DFT results

At the LAK level, D022-TiGa3 (space group I4/mmm) shows a density of states within about 0.2 eV of the Fermi level of 0.314 states/eV per atom and a mean Fermi velocity of 6.288 10⁵ m/s.

According to vdW-DF-cx, rhombohedral ZrTaGe2 (space group R-3m, rhombohedral) has a density of states within about 0.2 eV of the Fermi level of 0.553 states/eV per atom and a mean Fermi velocity of 4.417 10⁵ m/s.

According to GFN1-xTB (tight binding), rhombohedral Ge2C3 (space group R3m, rhombohedral) (4 GPa) has a density of states within about 0.2 eV of the Fermi level of 0.178 states/eV per atom.

According to DFT (PBEsol), orthorhombic Co2SiGe (space group Pmc21, orthorhombic) (uniaxial strain ε = -0.8% along [100]) has a density of states within about 0.2 eV of the Fermi level of 0.689 states/eV per atom.

According to WC, tetragonal Ru2Ni (space group P4/nmm, tetragonal) has a density of states within about 0.2 eV of the Fermi level of 1.290 states/eV per atom.

At the r2SCAN meta-GGA level, hexagonal ScBN2 (space group P-6m2, hexagonal) shows a density of states within about 0.2 eV of the Fermi level of 0.365 states/eV per atom and a mean Fermi velocity of 1.856 10⁵ m/s.

At the PBE+D2 level, rhombohedral GeMo2SnTe6 (space group R3, rhombohedral) (under biaxial strain of -1.5% in the (0001) plane) shows a density of states within about 0.2 eV of the Fermi level of 0.497 states/eV per atom, a spin polarisation near the Fermi level of 74.67 % and a largest spin moment on one atom of 1.752 μB.

According to DFT (PBE), tetragonal RhPd (space group P4/mmm, tetragonal) (-3.6% axial strain along [110] at fixed cross-section) has a density of states within about 0.2 eV of the Fermi level of 1.845 states/eV per atom, a mean Fermi velocity of 3.451 10⁵ m/s, an energy relative to the unstrained cell of 19.56 meV/atom and a uniaxial stress, positive in tension of -12.12 GPa.

According to r2SCAN+SOC, antiperovskite Sc3InN (space group Pm-3m) (-3% biaxial strain in the (001) plane) has a density of states within about 0.2 eV of the Fermi level of 0.436 states/eV per atom.

At the WC level, trigonal AgAuCu2Sn4 (space group P3m1, trigonal) shows a density of states within about 0.2 eV of the Fermi level of 0.374 states/eV per atom.

According to PBE+D3(BJ), monoclinic MoReTe4 (space group Cm, monoclinic) has a density of states within about 0.2 eV of the Fermi level of 0.443 states/eV per atom.

At the DFT (PBE) level, tetragonal W2AuAl5 (space group P4/mmm, tetragonal) (under biaxial strain of +1.5% in the (001) plane) (remark: doubtful) shows a density of states within about 0.2 eV of the Fermi level of 0.201 states/eV per atom.

According to DFT (PBEsol), an isolated sheet of NiFePBr (in-plane uniaxial ε = -0.8%, ⊥ shortest lattice translation) has a density of states within about 0.2 eV of the Fermi level of 0.626 states/eV per atom, an energy relative to the unstrained cell of 0.366 meV/atom and a uniaxial stress, positive in tension of -0.520 N/m.

At the DFT (PBE) level, hexagonal MgNi4PbSi2 (space group P-6m2, hexagonal) shows a density of states within about 0.2 eV of the Fermi level of 0.295 states/eV per atom.

At the r2SCAN meta-GGA level, Ni3In2S2 shandite (uniaxial strain ε = +3% along [0001]) shows a density of states within about 0.2 eV of the Fermi level of 0.451 states/eV per atom.

Experimentally, Co (P63/mmc) has an ordered moment of 1.71 μB (powder, for Co). At the DFT (PBE) level, α-Co (space group P63/mmc, hexagonal) shows a density of states within about 0.2 eV of the Fermi level of 0.836 states/eV per atom, a mean Fermi velocity of 3.494 10⁵ m/s, a spin polarisation near the Fermi level of -62.14 % and a largest spin moment on one atom of 1.629 μB.

At the DFT (PBEsol) level, rhombohedral La2FeAlO6 (space group R-3, rhombohedral) (under biaxial strain of -0.8% in the (0001) plane) (remark: doubtful: the run may have ended in a false, metastable or unconverged electronic or spin state) shows a density of states within about 0.2 eV of the Fermi level of 0.489 states/eV per atom, a spin polarisation near the Fermi level of -100 %, a largest spin moment on one atom of 0.876 μB and an energy relative to the unstrained cell of 1.678 meV/atom.

According to rSCAN, WC-type NbN (space group P-6m2) (at 3 GPa) has a density of states within about 0.2 eV of the Fermi level of 0.088 states/eV per atom.

According to DFT-LDA, PdAl2Sn2 (space group P-3m1) has a density of states within about 0.2 eV of the Fermi level of 0.419 states/eV per atom.

According to WC, B1 HfN has a density of states within about 0.2 eV of the Fermi level of 0.305 states/eV per atom and a mean Fermi velocity of 10.87 10⁵ m/s.

At the DFT (PBE) level, rock-salt TaC (space group Fm-3m, cubic) shows a density of states within about 0.2 eV of the Fermi level of 0.314 states/eV per atom and a mean Fermi velocity of 9.616 10⁵ m/s.

According to AM05, hexagonal close-packed Y has a density of states within about 0.2 eV of the Fermi level of 1.943 states/eV per atom and a mean Fermi velocity of 2.769 10⁵ m/s.

According to r2SCAN meta-GGA, rhombohedral TiVO3 (space group R3c, rhombohedral) (remark: not the ground state) has a density of states within about 0.2 eV of the Fermi level of 0.357 states/eV per atom, a spin polarisation near the Fermi level of 24.47 % and a largest spin moment on one atom of 1.645 μB.

At the r2SCAN meta-GGA level, In4NPAs2 (space group R3m) shows a density of states within about 0.2 eV of the Fermi level of 0.072 states/eV per atom.

According to AM05, hexagonal Ba3C (space group P63/mcm, hexagonal) (at the lattice parameters of Ba3N) has a density of states within about 0.2 eV of the Fermi level of 0.730 states/eV per atom.

At the DFT-LDA level, CuAl7 (space group C2/m) (-3.6% biaxial strain in the (001) plane) shows a density of states within about 0.2 eV of the Fermi level of 0.358 states/eV per atom.

According to DFT (PBEsol), rhombohedral Ni2Al5 (space group R-3m, rhombohedral) (under biaxial strain of +1.6% in the (0001) plane) has a density of states within about 0.2 eV of the Fermi level of 0.402 states/eV per atom, an energy relative to the unstrained cell of 5.043 meV/atom and a mean in-plane stress, positive in tension of 3.287 GPa.

According to PBEsol+SOC, trigonal GeTaCSn (space group P3m1, trigonal) has a density of states within about 0.2 eV of the Fermi level of 0.470 states/eV per atom and a mean Fermi velocity of 4.387 10⁵ m/s.

At the r2SCAN+D3(BJ) level, rhombohedral Zr5Al2C3 (space group R-3m, rhombohedral) (under biaxial strain of +0.8% in the (11-20) plane) shows a density of states within about 0.2 eV of the Fermi level of 0.268 states/eV per atom.

According to DFT (PBE), trigonal AlB3N3P (space group P3m1, trigonal) (0.5 GPa) has a density of states within about 0.2 eV of the Fermi level of 0.092 states/eV per atom.

At the TPSS level, collapsed tetragonal CaFe2As2 (space group I4/mmm, tetragonal) (under biaxial strain of -1.6% in the (110) plane) shows a density of states within about 0.2 eV of the Fermi level of 0.487 states/eV per atom, an energy relative to the unstrained cell of 5.431 meV/atom and a mean in-plane stress, positive in tension of -3.410 GPa.

At the DFT (PBE) level, tetragonal AuLiSe (space group P4/mmm, tetragonal) shows a density of states within about 0.2 eV of the Fermi level of 0.300 states/eV per atom and a mean Fermi velocity of 6.398 10⁵ m/s.